DFT results

| Compound | Symmetry | System | Functional | Remark | Result | expt. |
|---|---|---|---|---|---|---|
| Tl2SnCl6 | Fm-3m | - | PET-MAD-S 1.6 (machine-learned potential) | - | volume 28.0 Å³ per atom | volume 27.53 Å³/atom (diffraction) |
| NbInO4 | Cmmm | - | MACE-MPA-0 (machine-learned potential) | - | lowest optical phonon at the zone centre (negative if imaginary) -132.0 cm⁻¹ | - |
| FeRuCe2Si2 | P-4m2 | - | PET-OMat-S (machine-learned potential) | - | bulk modulus 77 GPa | - |
| W3Ti3C5 | Cm | biaxially strained by +2.4% in the (001) plane | optB88-vdW | - | density of states within about 0.4 eV of the Fermi level 0.381 states/eV per atom | - |
| KGdCr2O6 | P4/mmm | -1.5% biaxial strain in the (001) plane | DFT-PBE | - | volume 10.9 Å³ per atom | - |
| FeRuTe2Se2 | P2/m | biaxially strained by +1% in the (100) plane | DFT-PBE | doubtful | longest distance from Fe to its first shell of neighbours 2.538 Å; strain normal to the (100) plane -0.719 % | - |
| Au3NaS2 | C2/m | - | PET-MAD-S 1.6 (machine-learned potential) | - | energy of formation -0.32 eV per atom | - |
| RuBiO3 | R3c | biaxially strained by -3.6% in the (0001) plane | DFT-PBE | - | lattice constant a 5.586 Å; lattice constant c 14.03 Å; density 9.414 g/cm³; mean distance to the nearest neighbour 2.116 Å; shortest distance from Ru to its first shell of neighbours 2.055 Å; longest distance from Ru to its first shell of neighbours 2.069 Å | - |
| SnCdCu2Te4 | I-42m | biaxially strained by +2.4% in the (001) plane | DFT (r2SCAN) | - | energy relative to the unstrained cell 5.463 meV/atom; mean in-plane stress, positive in tension 1.270 GPa | - |
| SnHfSe4 | P-3m1 | P = 1.5 GPa | CHGNet 0.3.0+D3(BJ) (machine-learned potential) | - | volume 23.4 Å³ per atom | - |
| ScGaLi2O4 | C2/m | - | DFT-PBEsol | - | mean distance from the Sc site to its 6 nearest neighbours 2.091 Å | - |
| Na2CaNI | P4/mmm | - | DFT-PBEsol | - | calculated band gap 0.00 eV | - |
| 4H-SiC | - | biaxially strained by -1.2% in the (0001) plane | DFT-PBE | - | volume 10.3 Å³ per atom | unstrained SiC (R3m): volume 10.33 Å³/atom (diffraction) |
| Sn3GeSSe7 | - | sheet, -1% biaxial strain in its plane | DFT-PBEsol | doubtful | ionization potential 5.80 eV | - |
| tetragonal TiBaO3 | - | biaxially strained by +2% in the (110) plane | hybrid DFT (HSE06) | - | calculated smallest direct gap 3.690 eV | unstrained TiBaO3 (tetragonal, P4mm): smallest direct gap 3.05 eV (single crystal, 298 K, from k^2 extrapolation, optical absorption edge) |
| rock salt YAs | - | - | DFT-PBE | without LO-TO splitting | top optical phonon 177 cm⁻¹ | - |
| GeSc4Te7 | P-3m1 | - | rev-vdW-DF2 | - | mean electron mass 0.61 electron masses | - |
| Te-I | - | biaxially strained by +1.2% in the (0001) plane | DFT (LDA) | - | lowest optical phonon at the zone centre (negative if imaginary) 83.72 cm⁻¹ | - |
| Ni3PtTi4Si4 | Pm | biaxially strained by -2.4% in the (001) plane | DFT-PBEsol | - | volume 12.8 Å³ per atom | - |
| NbFeSe4 | - | isolated sheet | DFT-PBE | - | work function 4.77 eV | - |
| CdAu2Y | Fm-3m | at the lattice parameters of YAu2In | WC | - | density of states within about 0.2 eV of the Fermi level 0.536 states/eV per atom; mean Fermi velocity 7.270 10⁵ m/s | - |
| ordered ZnS0.5Se0.5 | P3m1 | biaxially strained by +1.2% in the (0001) plane | Stillinger-Weber (force field) | - | volume 21.7 Å³ per atom | - |
| B2 ZnY | - | - | DFT-PBEsol | without LO-TO splitting | top optical phonon 145 cm⁻¹ | - |
| baddeleyite-type HfO2 | - | - | HSE03 | - | calculated band gap 5.42 eV | band gap 5.7 eV (monoclinic) |
| Al2In2S3Se | Pm | biaxially strained by -0.75% in the (010) plane | GW (G₀W₀@PBE) | - | calculated smallest direct gap 2.472 eV | - |
| zinc blende NbN | - | - | DFT-PBEsol | - | density 6.753 g/cm³; mean distance to the nearest neighbour 2.044 Å; lattice constant a 4.720 Å; shortest distance from Nb to another atom 2.044 Å | NbN (hexagonal): density 8.4 g/cm³ |
| SnSi5 | P3m1 | - | DFT (LDA) | - | shear modulus (Hill average) 45.66 GPa; Young's modulus (Hill average) 115.6 GPa; elastic constant C11 142.8 GPa; elastic constant C12 57.76 GPa; elastic constant C13 41.56 GPa; elastic constant C33 172.0 GPa | - |
| ZnBi2PbO6 | R3 | - | MACE-MPA-0 (machine-learned potential) | - | energy of formation -1.28 eV per atom | - |
| GaS | - | isolated sheet, in-plane εxx = εyy = -3% | HSE06@PBE | - | calculated smallest direct gap 4.181 eV | - |
| AlNi2Se2 | I4/mmm | - | DFT (LDA) | doubtful: it relaxed to a cell whose proportions differ from the given one's by over 8% | density of states within about 0.2 eV of the Fermi level 1.053 states/eV per atom | - |
| beta-MnO2 | - | +1% strain applied along the [001] axis | MACE-MPA-0 (machine-learned potential) | - | energy relative to the unstrained cell 0.852 meV/atom; uniaxial stress, positive in tension 2.772 GPa | - |
| VSe | Cmcm | at 8 GPa | DFT-PBEsol | - | net moment 0.00 μB per atom | - |